Computed values

[r2SCAN] alpha-MoSi2 in I4/mmm: energy required to separate the solid into free neutral atoms = 5.46 eV/atom
[PBE0] NaCl-type KBr: theoretical bandgap = 6.2 eV; vs observed: band gap 7.4 eV
[rev-vdW-DF2] orthorhombic Pd2Ga in Pnma: ΔEf = -0.6 eV/atom; vs observed: formation enthalpy -193.2 kJ/mol (powder, direct synthesis calorimetry)
[optB88-vdW] CeAl2 in Fd-3m: volume = 21 Å3/atom; vs observed: volume 21.74 Å³/atom (diffraction)
[PBE+D3] rhombohedral K3B6O10Br in R3m: a = 10.151 Å, c lattice constant = 8.880 Å; vs observed: a = 10.115, c = 8.859 Å (single crystal)
[PBE] Ca2N in R-3m: rigidity modulus μ of the isotropic aggregate = 15.1 GPa, E (polycrystalline average) = 39.4 GPa, polycrystalline Poisson's ratio ν = 0.309, stiffness matrix element C11 = 101 GPa, stiffness matrix element C12 = 28.1 GPa, stiffness matrix element C13 = 5.6 GPa
[r²SCANh] orthorhombic Cs2AgVS4 in Fddd, based on the r²SCAN-rVV10 crystal structure: theoretical minimum direct band gap = 2.46 eV
[r2SCAN] trigonal Cr2N in P-31m: volume = 10 Å3/atom; vs observed: volume 9.97 Å³/atom (diffraction)
[G0W0@HSE06] orthorhombic SrTa2O6 in Pnma, based on the r2SCAN crystal structure: theoretical bandgap = 5.7 eV; vs observed: band gap 4.4 eV (powder, diffuse-reflection absorption spectroscopy)
[PET-OMat, harmonic, on a structure that the potential relaxed and DFT didn't] M-type hexaferrite BaFe12O19 (remark: without LO-TO splitting): highest Γ-point phonon frequency = 696 cm^-1; vs observed: BaFe12O19 (M-type hexaferrite (magnetoplumbite), P63/mmc): highest zone-centre phonon 720 cm⁻¹ (film, Raman scattering)
[r2SCAN] Mn3O4 in I41/amd: volume = 11 Å3/atom; vs observed: volume 11.21 Å³/atom (diffraction)
[revTPSS] orthorhombic YAlO3 in Pnma: theoretical bandgap = 5.7 eV
[HSE06] CuAlTe2 in I-42d: volume = 28 Å3/atom
[BLYP] hexagonal W5B21 in P6_3/m: compression modulus = 261 GPa
[HSE06] EuMg2Sb2 in P-3m1: theoretical minimum direct band gap = 1.84 eV
[r²SCAN+D3] cubic BP: a = 4.518 Å; vs observed: a = 4.538 Å
[PBEsol] tetragonal spinel LiZnNbO4: ΔEf = -2.3 eV/atom
[RPBE] C15 ZrFe2 in Fd-3m: a = 7.102 Å; vs observed: a = 7.07 Å (cubic)
[optB88-vdW] hexagonal Ti2CS in P6_3/mmc: volume = 13 Å3/atom; vs observed: volume 12.49 Å³/atom (diffraction)
[r²SCANh] tetragonal K2Ce(PO4)2 in I4_1/amd: ΔEf = -2.8 eV/atom
[optB88-vdW] Ce3Ga3Ge2O10S3 in P-62c: m_spin(Ce) = 0.92 μB
[r2SCAN] matlockite-type BiOBr: energy required to separate the solid into free neutral atoms = 3.37 eV/atom
[HSE06+D3] orthorhombic ScSI in Pmmn (remark: it relaxed far from the starting structure): theoretical bandgap = 2.5 eV
[PBEsol] hexagonal RbSc(SeO3)2 in P6_3mc: volume = 17 Å3/atom; vs observed: volume 16.57 Å³/atom (298 K, diffraction)
[r²SCAN0] hambergite (Be2(BO3)(OH)): a = 4.402 Å, unit-cell parameter b = 9.702 Å, c lattice constant = 12.084 Å; vs observed: a = 4.434, b = 9.754, c = 12.231 Å (diffraction, on the paper's own axes)
[optB86b-vdW] trigonal CsTa3O6(SeO3)2 in P-3m1: ΔEf = -2.3 eV/atom
[BLYP] LiMgPO4 in Pnma: a = 10.325 Å, unit-cell parameter b = 6.007 Å, c lattice constant = 4.768 Å; vs observed: a = 10.147, b = 5.909, c = 4.692 Å (diffraction, on the paper's own axes)
[RPBE] ferrosilite (FeSiO3) in Pbca: ΔEf = -1.9 eV/atom; vs observed: formation enthalpy -285 kcal/mol (orthoferrosilite)
[r²SCAN0] Bi6Cu3S10I in Pnma: theoretical bandgap = 2.2 eV
[MACE-MPA-0 (a learned potential that was trained on PBE), at its own relaxed structure and not DFT's] tetragonal U3Si: volume = 19 Å3/atom; vs observed: volume 19.77 Å³/atom (diffraction)
[r²SCAN+rVV10] rhombohedral NaYbS2 in R-3m (remark: in its own antiferromagnetic order): net magnetization = 0.0 μB/atom; vs observed: saturation moment per atom 0.4 μB (in a saturating field, in the basal plane, high-field magnetization)
[G0W0@r²SCAN] orthorhombic AgNbO3 in Pbcm, based on the r2SCAN crystal structure: theoretical bandgap = 3.3 eV; vs observed: band gap 2.8 eV (polycrystal, UV-vis absorption)